Simulation summary

Within WC, Sc5InN6 (C2/m) ((100) biaxial strain, ε = +0.5%) is found to have an energy relative to the unstrained cell of 0.806 meV/atom and a mean in-plane stress, positive in tension of 2.223 GPa.
rutile TiO2 was studied in DFT-LDA, where its volume equals 10.1 Å³/atom. As measured, it has a volume of 10.41 Å³/atom (diffraction).
Within DFT-LDA, ordered MgS0.5Se0.5 (R3m) is found to have a density of 2.805 g/cm³, a mean distance to the nearest neighbour of 2.456 Å, a lattice constant a of 4.056 Å, a lattice constant c of 19.90 Å and a mean distance from the Mg site to its 4 nearest neighbours of 2.486 Å.
Within DFT (PBE), cubic BaTiO3 (Pm-3m) is found to have a highest zone-centre vibration of the computed cell of 706.5 cm⁻¹.
Within DFT (PBEsol), Cs2CuF4 (I4/mmm) (at the lattice parameters of Cs2AgF4) (remark: doubtful: the cells may be in different spin or electronic states, so their differences needn't come from the stated change) is found to have a net magnetic moment of 0.14 μB/atom.
Within PBE+D3(BJ), Zn2SO4 (P2/c) ((001) biaxial strain, ε = -1.5%) is found to have a hole mass (harmonic mean over directions) of 0.666 m_e, an energy relative to the unstrained cell of 1.600 meV/atom and a mean in-plane stress, positive in tension of -1.149 GPa.
Within DFT (PBEsol), Ca6CoPdTi2O12 (R32) (remark: doubtful: a missing or small moment may come from starting with too little spin, or none) is found to have a volume of 11.9 Å³/atom.
ordered Ru2As0.5P0.5 (P4mm) was studied in rev-vdW-DF2, where its calculated band gap equals 0.00 eV.
Cs2PbSnBr6 (P4/m) was studied in DFT (PBEsol), where its calculated smallest direct gap equals 0.932 eV.
Within r2SCAN+rVV10, HfSnS3Se (P3m1) is found to have a mean electron effective mass of 0.44 m_e.
Within WC, LiFeBiNbO6 (Pm) (remark: doubtful: it includes the strain energy of another functional's geometry) is found to have a formation energy of -1.92 eV/atom.
Within MACE-MPA-0 (machine-learned potential), Ti2N2O (I4/mmm) is found to have a shear modulus (Hill average) of 38.40 GPa, a Young's modulus (Hill average) of 106.0 GPa, a Poisson's ratio (Hill average) of 0.381, a longitudinal speed of sound in a polycrystal of 7.889 km/s, a transverse speed of sound in a polycrystal of 3.461 km/s and an elastic Debye temperature of 477.3 K.